Computed values

According to r²SCAN+U+rVV10, Cr2Ru2O11 [R32] has a cell volume per atom of 12.8 A^3/atom.
According to r2SCAN, TcSi3 [C2/c] has a cell volume per atom of 14.4 A^3/atom.
At the r2SCAN level, MoZr2CuN4 [P21/m] shows a cell volume per atom of 12.2 A^3/atom.
At the r²SCAN+U+rVV10 level, cupric oxide [C2/c] shows a cell volume per atom of 9.6 A^3/atom. When CuO (Cc) is measured, the volume is 10.16 Å³/atom (diffraction).
According to r²SCAN+U, TcTiO4 [I-4m2] has a cell volume per atom of 11.9 A^3/atom.
According to r2SCAN, MnNiAl [I4mm] has a cell volume per atom of 12.9 A^3/atom.
According to r²SCAN+rVV10, AlAu6P3 [P-3m1] has a cell volume per atom of 17.1 A^3/atom.
At the r²SCAN+rVV10 level, Cu2Hg2SiSe5 [P-3m1] shows a cell volume per atom of 21.1 A^3/atom.
According to r²SCAN+U, InVO3 [R3c] has a cell volume per atom of 11.3 A^3/atom.
At the r2SCAN level, PtLi8S6 [R-3] shows a cell volume per atom of 15.6 A^3/atom.
According to r²SCAN+rVV10, Ni3MoP5 [Pmn21] has a cell volume per atom of 13.2 A^3/atom.
At the PBEsol level, Ti2Co2NiCuIn2 [P-4m2] shows a cell volume per atom of 13.8 A^3/atom.
At the r2SCAN level, Cu3LaO6 [I41/a] shows a cell volume per atom of 12.3 A^3/atom.
At the HSEsol level, Mg2PbO4 [Imma] shows a cell volume per atom of 11.7 A^3/atom.
According to r²SCAN+U, CuNiCoFeO4 [P2/c] has a cell volume per atom of 10.4 A^3/atom.
At the r2SCAN level, ZnGeSiO5 [P1] shows a cell volume per atom of 11.4 A^3/atom.
At the r2SCAN level, W2SrO6 [Pnma] shows a cell volume per atom of 13.1 A^3/atom.
According to r2SCAN, Ni3MgO6 [Cmmm] has a cell volume per atom of 9.1 A^3/atom.
According to r2SCAN, CuFe2Hf5 [P63/mmc] has a cell volume per atom of 18.4 A^3/atom.
According to r2SCAN, KAlSi [P4/nmm] has a cell volume per atom of 24.9 A^3/atom.
According to r2SCAN, Ba2SrB2O6 [C2/m] has a cell volume per atom of 14.7 A^3/atom.
According to r²SCAN+rVV10, SbB2O3F3 [P1] has a cell volume per atom of 11.8 A^3/atom.
According to r²SCAN+rVV10, ZrSc2Y2P3 [P-1] has a cell volume per atom of 22.5 A^3/atom.
According to r2SCAN, CuNi [P-6m2] has a cell volume per atom of 10.9 A^3/atom.